Calculated properties

orthorhombic Cs3Ge3BrCl8 [Pmn21, No. 31]
functional: HSE06 hybrid DFT
theoretical band gap: 2.13 eV

orthorhombic Tl2AsF5 [Fmm2, No. 42]
functional: DD-RSH-CAM with spin-orbit coupling
theoretical band gap: 5.53 eV

Ruddlesden-Popper Sr2TiO4 [I4/mmm]
functional: HSE06 hybrid DFT
theoretical band gap: 3.54 eV
lab value: band gap = 3.33 eV (Ruddlesden-Popper n=1 layered perovskite, tetragonal, powder, UV-Vis diffuse reflectance)

orthorhombic BaH2TeO2F4 [Pmn21, No. 31]
functional: DD-RSH-CAM with spin-orbit coupling
theoretical band gap: 8.54 eV
lab value: optical gap = 5.9 eV

rhombohedral potassium cyanide [R3m, No. 160]
functional: HSE06 hybrid DFT
theoretical band gap: 6.78 eV

Cs2TeO4 [C2/m]
functional: r2SCAN meta-GGA
theoretical band gap: 3.61 eV

triclinic Ba3Hf3Ge2S11 [P-1, No. 2]
functional: r2SCAN+rVV10
theoretical band gap: 1.50 eV

orthorhombic K2SiAs2 [Ibam, No. 72]
functional: HSE06 hybrid DFT
theoretical band gap: 1.71 eV

hexagonal LiHg3 [P63/mmc, No. 194]
functional: r2SCAN meta-GGA
theoretical band gap: 0.00 eV
lab value: band gap = 0 eV (DO_19, a metal, no gap)

Ca3Ga2P4 [C2/c]
functional: r2SCAN meta-GGA
theoretical band gap: 1.31 eV

monoclinic lithium hypophosphite [C2/m, No. 12]
functional: HSE06 hybrid DFT
theoretical band gap: 6.76 eV

monoclinic Fr3BP2 [P21/c, No. 14]
functional: HSE06 hybrid DFT
theoretical band gap: 1.94 eV

triclinic NbSe2Br2 [P-1, No. 2]
functional: HSE06 hybrid DFT
theoretical band gap: 1.70 eV

monoclinic NaLiNb2O6 [Pc, No. 7]
functional: r2SCAN meta-GGA
theoretical band gap: 3.57 eV

NaZrSe2 [R-3m]
functional: r2SCAN meta-GGA
theoretical band gap: 0.00 eV

rhombohedral Pd6Pt9P2 [R-3, No. 148], nonmagnetic calculation
functional: r2SCAN meta-GGA
theoretical band gap: 0.00 eV

hexagonal LaAcBr4F2 [P-6m2, No. 187]
functional: r2SCAN+rVV10
theoretical band gap: 4.05 eV

orthorhombic diindium triselenide [Imm2, No. 44]
functional: HSE06 hybrid DFT
theoretical band gap: 1.15 eV
lab value: In2Se3 (α): band gap = 1.2 eV

Sr2ZrTiO6 [P4/mmm]
functional: HSE06 hybrid DFT
theoretical band gap: 3.35 eV

hexagonal CuZnP [P63mc, No. 186]
functional: HSE06 hybrid DFT
theoretical band gap: 0.00 eV

orthorhombic BaIn2Te4 [C222, No. 21]
functional: HSE06 hybrid DFT
theoretical band gap: 1.49 eV

tetragonal Cs2SCl5 [P4/mmm, No. 123]
functional: HSE06 hybrid DFT
theoretical band gap: 1.65 eV

Sn5SiO4(PO4)2 [P21]
functional: HSE06 hybrid DFT
theoretical band gap: 3.96 eV

CdMo3S4 [P1]
functional: r2SCAN meta-GGA
theoretical band gap: 0.99 eV